* BaHg2As2 (P-3m1): DFT-r2SCAN G 19 GPa, E-modulus 51 GPa
* CrMn<sub>2</sub>O<sub>4</sub> spinel (Fd-3m): r2SCAN+U volume 11.2 Å³ per atom
* TiCs<sub>2</sub>F<sub>6</sub> (Fm-3m): PBE0 calculated bandgap energy 8.22 eV
* Rb<sub>2</sub>Se<sub>3</sub> (Cmc2<sub>1</sub>): r2SCAN+rVV10 formation energy -0.97 eV atom⁻¹
* FeCo<sub>2</sub>Sb (Fm-3m): DFT-r2SCAN site magnetic moment (max.) 3.17 Bohr magnetons, magnetisation μ<sub>0M</sub> 1.37 T, absolute spin polarisation at the Fermi level 80 %, energy change from FM to the most stable non-FM ordering 68 meV per magnetic atom
* 1T-TiTe<sub>2</sub>: rev-vdW-DF2 volume 26.5 Å³ per atom [experiment: volume 26.76 Å³/atom (diffraction)]
* ZnRh<sub>3</sub>LaSi (P-6m2): DFT-r2SCAN formation energy -0.86 eV atom⁻¹
* SrTiF5 (C2/c): DFT-r2SCAN mass density 3.31 g cm⁻³, energy relative to the most stable decomposition products 14 meV/atom, cohesive energy of the solid 5.46 eV atom⁻¹
* Zr2V3Fe (R-3m): DFT-r2SCAN total magnetic moment per atom 0.18 Bohr magnetons per atom
* Zr<sub>3</sub>HfO<sub>6</sub>Te<sub>2</sub> (P4mm): r2SCAN+rVV10 volume 15.3 Å³ per atom
* HgAu2Ti4N3 (R-3m): DFT-r2SCAN incompressibility 161 GPa
* AlSc<sub>4</sub>As (I4mm): DFT-r2SCAN mass density 3.67 g cm⁻³, energy relative to the most stable decomposition products 91 meV/atom, cohesive energy of the solid 4.41 eV atom⁻¹, DOS(E<sub>F</sub>) 0.89 per eV per atom
* TaNaO<sub>3</sub> (R-3): DFT-r2SCAN volume 12.8 Å³ per atom [experiment: TaNaO3 (Pnma): volume 12.54 Å³/atom (diffraction)]
* calcite-type SrCO3 (R-3c): DFT-r2SCAN mass density 3.40 g cm⁻³, cohesive energy of the solid 6.00 eV atom⁻¹ [experiment: SrCO3 (strontianite, Pnma): density 3.7 g/cm³]
* vacancy-ordered double perovskite Cs<sub>2</sub>TeCl<sub>6</sub>: HSEsol calculated minimum direct band gap 3.59 eV, calculated electronic band gap E<sub>g</sub> with SOC included 3.26 eV, mass density 3.49 g cm⁻³, energy relative to the most stable decomposition products -83 meV/atom [experiment: optical gap 3.15 eV (powder, 300 K, UV-vis absorption), density 3.5 g/cm³]
* Fe2TaGa (Fm-3m): DFT-r2SCAN incompressibility 160 GPa
* AlB2-type NbB<sub>2</sub> (P6/mmm): DFT-r2SCAN mass density 6.86 g cm⁻³, cohesive energy of the solid 7.00 eV atom⁻¹, DOS(E<sub>F</sub>) 0.33 per eV per atom [experiment: density 6.98 g/cm³ (hexagonal), cohesive energy 480.3 kcal/mol (derived from formation enthalpy at 298 K)]
* Zn<sub>18</sub>Ta<sub>5</sub> (I4mm): DFT-r2SCAN volume 14.9 Å³ per atom
* Be<sub>2</sub>Co<sub>5</sub>Mn (R-3m): DFT-r2SCAN volume 10.1 Å³ per atom
* AgF<sub>2</sub> (C2/m), ISPIN = 1: DFT-r2SCAN mass density 5.36 g cm⁻³, cohesive energy of the solid 2.83 eV atom⁻¹, DOS(E<sub>F</sub>) 0.31 per eV per atom [experiment: AgF2 (orthorhombic, Pbca): density 5.942 g/cm³]
* Cs3LaBr6 (C2/c): DFT-HSE06 calculated minimum direct band gap 5.37 eV
* Lu2C2Te (C2/m): DFT-r2SCAN volume 18.4 Å³ per atom
* LiThFeH5 (Imm2), gap: HSE06, wavelength: 589, thickness: 500: r2SCAN with independent particles and HSE06's gap, at long wavelengths index of refraction n(λ → ∞) at the independent-particle level 3.02, Δn(ω→0) in the IPA 0.411
* HfMgF<sub>6</sub> (R-3): DFT-r2SCAN mass density 4.40 g cm⁻³, energy relative to the most stable decomposition products -11 meV/atom, cohesive energy of the solid 5.66 eV atom⁻¹